Volume, by material and method

Cs6Ho21S34Cl (C2/m): measured: 27.30 Å³/atom (293 K, diffraction) | calculated: r²SCAN+rVV10 26.89 Å³/atom
TiSb2 (I4/mcm): measured: 21.51 Å³/atom (293 K, diffraction); 21.42 Å³/atom (293 K, diffraction) | calculated: DFT (LDA) 20.57 Å³/atom; DFT-PBEsol 20.96 Å³/atom; DFT-r2SCAN 21.68 Å³/atom; SevenNet-l3i5 (machine-learned potential) 21.86 Å³/atom; MACE-MPA-0 (machine-learned potential) 21.51 Å³/atom
CsLuCdTe3 (Cmcm): measured: 36.40 Å³/atom (293 K, diffraction) | calculated: DFT-HSE06 37.93 Å³/atom; HSEsol 35.94 Å³/atom; DFT-PBE 38.4 Å³/atom; DFT-r2SCAN 37.53 Å³/atom; DFT-PBEsol 35.58 Å³/atom
MnP-type CrAs: measured: 15.57 Å³/atom (diffraction) | calculated: DFT (LDA) 13.26 Å³/atom; DFT-PBEsol 14.51 Å³/atom; DFT-r2SCAN 16.71 Å³/atom; PBE0 16.98 Å³/atom; DFT-HSE06 17 Å³/atom
KPrPdO3 (C2/m): measured: 15.59 Å³/atom (294 K, diffraction) | calculated: DFT-PBE 16.38 Å³/atom; DFT-r2SCAN 15.79 Å³/atom
YAuSn (P63mc): measured: 22.87 Å³/atom (diffraction) | calculated: DFT-r2SCAN 23.54 Å³/atom; DFT-HSE06 23.4 Å³/atom; DFT-PBE 23.89 Å³/atom; DFT (LDA) 22.12 Å³/atom; DFT-PBEsol 22.8 Å³/atom
Sr2Mg17 (P63/mmc): measured: 26.19 Å³/atom (diffraction) | calculated: DFT-r2SCAN 25.75 Å³/atom
Eu3Co2In15 (P4/mbm): measured: 24.03 Å³/atom (293 K, diffraction) | calculated: DFT-r2SCAN 23.79 Å³/atom
SmZrF7 (P21): measured: 15.87 Å³/atom (diffraction) | calculated: PBE0 16.38 Å³/atom; DFT-PBE 16.78 Å³/atom; DFT-r2SCAN 16.17 Å³/atom
HoTl3 (Pm-3m): measured: 25.40 Å³/atom (diffraction) | calculated: DFT-PBE 27.1 Å³/atom; DFT-PBEsol 25.93 Å³/atom; PET-OMat-S (machine-learned potential) 27.03 Å³/atom; DFT-r2SCAN 26.11 Å³/atom
Co9S8 (Fm-3m): measured: 14.39 Å³/atom (diffraction) | calculated: DFT-PBEsol 13.19 Å³/atom; r²SCAN+rVV10 13.33 Å³/atom; DFT-PBE 13.8 Å³/atom; DFT-r2SCAN 13.52 Å³/atom; DFT (LDA) 12.91 Å³/atom
FeCu2Al7 (P4/mnc): measured: 14.92 Å³/atom (diffraction) | calculated: DFT-r2SCAN 14.38 Å³/atom
MgAl2O4 spinel (Fd-3m): measured: 9.45 Å³/atom (diffraction); 9.42 Å³/atom (diffraction); 9.87 Å³/atom (diffraction) | calculated: DFT-PBE 9.73 Å³/atom; DFT (LDA) 9.276 Å³/atom; DFT-HSE06 9.41 Å³/atom; DFT-PBEsol 9.51 Å³/atom; PBE0 9.41 Å³/atom
KC3O5N4H (P-1): measured: 12.18 Å³/atom (173 K, diffraction) | calculated: r²SCAN+rVV10 11.8 Å³/atom; DFT-r2SCAN 12.36 Å³/atom
Cd(C6H4N5)2·2H2O (P21/c): measured: 9.88 Å³/atom (296 K, diffraction) | calculated: r²SCAN+rVV10 9.54 Å³/atom
Er7Ni2Te2 (Imm2): measured: 25.26 Å³/atom (110 K, diffraction) | calculated: r²SCAN+rVV10 24.92 Å³/atom; DFT-r2SCAN 25.34 Å³/atom; DFT-PBE 25.65 Å³/atom